{"compound": "tetragonal CuIn₅", "space_group": "P4/mmm, tetragonal", "method": "HSE", "remark": "doubtful", "DOS near EF (about ±0.2 eV) [states/eV per atom]": 0.395}
{"compound": "tetragonal Pt₈Sn", "space_group": "I4/mmm, tetragonal", "system": "-0.8% biaxial strain in the (110) plane", "method": "r²SCAN", "DOS near EF (about ±0.2 eV) [states/eV per atom]": 0.957, "strain energy per atom [meV atom⁻¹]": 1.555, "half-trace of the in-plane stress tensor (compression negative) [GPa]": -1.875}
{"compound": "tetragonal ScAgSi₂", "space_group": "P4/nmm, tetragonal", "method": "LAK", "DOS near EF (about ±0.2 eV) [states/eV per atom]": 0.416}
{"compound": "trigonal MnTe₂", "space_group": "P3̄m1, trigonal", "method": "r²SCAN", "DOS near EF (about ±0.2 eV) [states/eV per atom]": 0.401, "average Fermi velocity [10⁵ m/s]": 6.197, "spin polarization near the Fermi level [%]": 65.76, "maximum site-projected spin moment [μ_B]": 3.680, "experimental value": "MnTe2 (Pa-3): ordered moment = 4.28 μB (for Mn, at 4 K)"}
{"compound": "HfRh", "space_group": "P4/mmm", "system": "on the lattice of NbRh", "method": "r²SCAN", "DOS near EF (about ±0.2 eV) [states/eV per atom]": 0.791, "average Fermi velocity [10⁵ m/s]": 6.285}
{"compound": "monoclinic NaGaBi", "space_group": "C2/m, monoclinic", "system": "+3.6% shear strain between [100] and [010]", "method": "MS2", "DOS near EF (about ±0.2 eV) [states/eV per atom]": 0.113}
{"compound": "tetragonal TaIrNi₂", "space_group": "P4/mmm, tetragonal", "method": "BLYP", "DOS near EF (about ±0.2 eV) [states/eV per atom]": 0.409, "average Fermi velocity [10⁵ m/s]": 2.439}
{"compound": "orthorhombic Nb₃V", "space_group": "Cmcm, orthorhombic", "system": "-3% uniaxial strain along [001]", "method": "GGA-PBEsol", "DOS near EF (about ±0.2 eV) [states/eV per atom]": 1.491, "strain energy per atom [meV atom⁻¹]": 8.350, "σ_uniaxial (tensile > 0) [GPa]": -4.738}